Calculated properties

Q: What does r²SCAN give for tetragonal Au$_{3}$Pd$_{4}$Sc in I4/mmm?
A: The computed band-gap energy is 0.00 eV.

Task: estimate the r2SCAN+U result for Mg8V5O16 in P1.
Answer: average volume per atom 10.1 A^3/atom

Q: What does r2SCAN+U give for Mg3ZnV16O36 in P1?
A: The crystallographic density D$_{x}$ is 3.93 g cm⁻³ and the formation energy ΔE$_{cp}$ relative to the most competing phases is 64 meV/atom.

Task: estimate the r²SCAN result for trigonal B$_{24}$PRu$_{15}$ in P3m1.
Answer: formation energy per atom -0.23 eV per atom

Task: estimate the the study of a defect (r2SCAN, against HSE06's band edges) result for nitrogen substituting for selenium in cubic SSe$_{7}$Zn$_{8}$ in F-43m.
Answer: defect formation enthalpy at mid-gap E$_{F}$ under the growth conditions most favourable to the defect 1.59 eV and mid-gap defect formation energy minimised over sites and allowed chemical potentials 1.59 eV

Q: What does r²SCAN give for orthorhombic GdLiO$_{2}$ in Pnma?
A: The K$_{0}$ is 119 GPa.

Q: What does r²SCAN give for orthorhombic ErGaPt in Pnma?
A: The crystallographic density D$_{x}$ is 12.64 g cm⁻³, the formation energy ΔE$_{cp}$ relative to the most competing phases is -70 meV/atom and the DOS at E$_{F}$ is 0.46 per eV per atom.

Task: estimate the DD-RSH-CAM with spin-orbit coupling result for cubic O$_{7}$Pa$_{2}$Pb$_{2}$ in Fd-3m.
Answer: computed band-gap energy 3.51 eV

Task: estimate the r²SCAN result for Sr3Al3Si2 in Cmcm.
Answer: formation energy per atom -0.44 eV per atom

Q: What does r²SCAN give for orthorhombic LaSbSe in Pnma?
A: The computed band-gap energy is 0.00 eV.

Q: What does band alignment in G0W0 (on r2SCAN's bands) give for a (10-10)-oriented surface of trigonal CdMg$_{4}$Te$_{5}$ in P3m1?
A: The quasiparticle ionisation energy (IE) from G_0W_0 is 6.78 eV, the G0W0 electron affinity is 3.78 eV, the conduction-band margin for H₂ generation at pH 7 from one-shot GW is 0.24 eV, the O₂/H₂O redox energy at pH 7 relative to the G0W0 quasiparticle VBM is 1.53 eV and the min(HER margin, OER margin) at pH = 7 (G0W0, lowest-energy facet) is 0.24 eV.

Q: What does r²SCAN give for CSnTi$_{2}$ MAX phase in P6$_{3}$/mmc?
A: The magnetic moment per atom is 0.00 μB/atom.

Task: estimate the r²SCAN result for A15 Cr$_{3}$Si (NM calculation).
Answer: K$_{0}$ 269 GPa

Task: estimate the r2SCANh result for RhAl15Bi8As8 in C2.
Answer: average volume per atom 26.6 A^3/atom

Q: What does r²SCAN give for a (10-1)-oriented surface of triclinic Ca$_{3}$Ga$_{3}$N$_{5}$ in P-1?
A: The specific surface energy is 1.02 J/m^2.

Q: What does the study of a defect (r2SCAN, against HSE06's band edges) give for gold substituting for silicon in 6H-CSi in P6$_{3}$mc?
A: The defect formation enthalpy at mid-gap E$_{F}$ under the growth conditions most favourable to the defect is 6.02 eV and the mid-gap defect formation energy minimised over sites and allowed chemical potentials is 6.02 eV.

Task: estimate the HSE06 (on a learned potential's structures, which DFT didn't relax again where its forces were small, with any size correction from that potential's own relaxations, and in HSE06's lattice) result for Aurivillius-phase Bi$_{2}$O$_{9}$SrTa$_{2}$ in Cmc2$_{1}$.
Answer: O vacancy migration barrier along the lowest-energy path (HSE06) 0.51 eV

Q: What does r²SCAN give for the (011) surface of MnP-type PtGe in Pnma (remark: on (011), C next to Ge, H to Ge and Pt)?
A: The r2SCAN CH$_{4}$(g) dissociative chemisorption barrier is 1.832 eV and the transition-state energy E$_{TS}$ for dissociative adsorption of CH$_{4}$ (r²SCAN) is 1.83 eV.

Q: What does G0W0 from r2SCAN (with r2SCAN's spin-orbit coupling added) give for monoclinic B$_{2}$O$_{5}$Sr$_{2}$ in P2$_{1}$/c?
A: The computed direct QP gap (G₀W₀+SOC) is 7.35 eV and the computed energy difference between the lowest direct and fundamental quasiparticle gaps (G₀W₀ including spin–orbit coupling) is 0.00 eV.

When AgO3Sb (R-3) is measured, the optical gap is 2.5 eV (at room temperature, by spectroscopic ellipsometry, on a pressed pellet).
Q: What does HISS give for ilmenite AgO$_{3}$Sb?
A: The computed electronic band gap at the HISS level is 2.69 eV and the computed HISS minimum direct gap minus fundamental gap is 0.04 eV.

Task: estimate the r2SCAN+rVV10 result for the (112) surface of ErVO4 in I41/a.
Answer: specific surface energy 1.30 J/m^2

Task: estimate the r2SCAN0 result for triclinic BaO$_{4}$Sr in P1 (NM calculation).
Answer: average volume per atom 15.6 A^3/atom

Q: What does r²SCAN give for orthorhombic AlSc$_{3}$Zn$_{2}$ in Cmmm?
A: The formation energy per atom is -0.43 eV per atom.

Q: What does r²SCAN give for RbTa3O8 in P21/m (no spin)?
A: The average volume per atom is 15.8 A^3/atom.

Q: What does r²SCAN give for the dilute limit of Ag doping in monoclinic GeSi$_{3}$Ti$_{4}$ in P2$_{1}$/m?
A: The solution energy of Ag on the Ge site is 2.14 eV, the solution energy of Ag on the Ge site at saturation is 2.14 eV and the Ag_Ge defect relaxation volume ΔV$_{rel}$ is 5.8 Å^3.

Task: estimate the r²SCAN result for trigonal CuP$_{18}$Sb$_{18}$Sc$_{35}$ in P3m1.
Answer: formation energy per atom -1.33 eV per atom

Task: estimate the r²SCAN result for orthorhombic S$_{5}$Sc$_{7}$Si in Cmcm.
Answer: magnetic moment per atom 0.00 μB/atom

Q: What does r²SCAN give for a (0001)-oriented surface of rhombohedral AlFe$_{8}$TaZr$_{2}$ in R3m?
A: The r2SCAN E$_{ads}$(NH$_{3}$, molecular) is -0.62 eV.

Task: estimate the PBEsol result for orthorhombic BiTi$_{3}$ in Cmcm.
Answer: average volume per atom 18.0 A^3/atom

Q: What does r²SCAN give for a (201)-oriented surface of monoclinic BaO$_{5}$Sr$_{4}$ in C2/m?
A: The specific surface energy is 0.74 J/m^2.

Q: What does LDA give for a (001)-oriented surface of tetragonal MoNZr in P4/nmm?
A: The specific surface energy is 1.76 J/m^2.

Q: What does r²SCAN give for a (105)-oriented surface of tetragonal Fe$_{2}$Ge$_{2}$La in I4/mmm?
A: The specific surface energy is 1.25 J/m^2.